DFT results

When Cd2Hg3S4Se (Imm2) is calculated with r2SCAN, the volume is 26.5 Å³/atom. We ran PET-MAD-S 1.6 (machine-learned potential) on AlAg4Mg3 (I4/mmm) and found that its volume is 17.4 Å³/atom. We ran optB88-vdW on Bi2ZnK2Rb2 (R-3m) and found that its volume is 45.6 Å³/atom. We ran PET-OMat-S (machine-learned potential) on Al3Zn3Ag2 (R32) and found that its volume is 16.4 Å³/atom. We ran PET-OMat-S (machine-learned potential) on CoCsC4O4 (I-4) (-1% biaxial strain in the (001) plane) and found that its volume is 19.5 Å³/atom. When Ga2Ag2La (I4/mmm) is calculated with r2SCAN, the volume is 21.0 Å³/atom. As measured, C8H4N2S2 (P21/c) has a volume of 11.69 Å³/atom (153 K, diffraction). We ran rVV10 on C8H4N2S2 (P2_1/c) and found that its volume is 11.5 Å³/atom. In experiments on SiSe2 (Ibam), the volume is 28.25 Å³/atom (diffraction). When SiSe2 (P-3m1) is calculated with MACE-MPA-0+D3(BJ) (machine-learned potential), the volume is 20.7 Å³/atom. We ran HISS on ScKSnS4 (Imma) and found that its volume is 25.4 Å³/atom. We ran HSE06+D3(BJ) on NbS2H (R3m) and found that its volume is 14.0 Å³/atom. When NbZrRuN2 (R3m) is calculated with MACE-MPA-0 (machine-learned potential), the volume is 12.4 Å³/atom. When CsRbK2Ca4As4 (I4mm) is calculated with SevenNet-l3i5 (machine-learned potential), the volume is 35.4 Å³/atom. We ran GFN1-xTB (tight binding) on Ga7PAs4Sb2 (R3m) and found that its volume is 25.2 Å³/atom. We ran PET-OMat-S (machine-learned potential) on Sc3SbTe2 (C2/c) and found that its volume is 25.7 Å³/atom. We ran LDA on HgPb4SeTe4 (I4mm) and found that its volume is 30.0 Å³/atom. In experiments on SnGeS3 (P21/c), the volume is 24.47 Å³/atom (diffraction). We ran rev-vdW-DF2 on SnGeS3 (P-31m) and found that its volume is 23.0 Å³/atom. When Pt5Cu2Al7 (Cmmm) is calculated with PBEsol, the volume is 13.9 Å³/atom. We ran PET-OMat-S (machine-learned potential) on ScTaMoIr (F-43m) and found that its volume is 16.7 Å³/atom. When GaAlIn2Pt12 (I4/mmm) is calculated with PBEsol, the volume is 15.3 Å³/atom. When Zn2Ca4N2AsP (Pm) is calculated with PBEsol, the volume is 18.7 Å³/atom. We ran r2SCAN on AlTiN2 (Pmmn) and found that its volume is 10.5 Å³/atom. When VZnO3 (C2/c) (no spin) is calculated with r2SCAN, the volume is 10.6 Å³/atom. We ran r2SCAN on In2TeSe (Fmmm) and found that its volume is 31.1 Å³/atom. We ran rVV10 on C2H8MgN2O4Te2 (P2_1/c) (at 8 GPa) and found that its volume is 10.8 Å³/atom. We ran r2SCAN on TaRb2FrTe4 (I-42m) (I222 order) and found that its volume is 46.4 Å³/atom. When Al3Mn (P4_2/mnm) is calculated with PET-OMat-S (machine-learned potential), the volume is 16.2 Å³/atom. When SnAu4Ag (F-43m) is calculated with rMS-RPBEl, the volume is 19.4 Å³/atom. We ran r2SCAN on BiAlO3 (P-3m1) and found that its volume is 12.4 Å³/atom. As measured, C9H3BCl4F2N2 (P-1) at ambient pressure has a volume of 13.74 Å³/atom (90 K, diffraction). We ran PET-OMAD-S+D3(BJ) (machine-learned potential) on C9H3BCl4F2N2 (P-1) (at 3 GPa) and found that its volume is 11.2 Å³/atom. As measured, Ti3La4O12 (R-3) has a volume of 12.33 Å³/atom (diffraction). We ran r2SCAN on Ti3La4O12 (R-3) and found that its volume is 12.3 Å³/atom. We ran PBEsol on BiPbCdSb (I2_12_12_1) and found that its volume is 37.2 Å³/atom. When Al3In4NAs6 (R3m) (+4.5% biaxial strain in the (0001) plane) is calculated with PET-OMAD-S+D3(BJ) (machine-learned potential), the volume is 24.7 Å³/atom.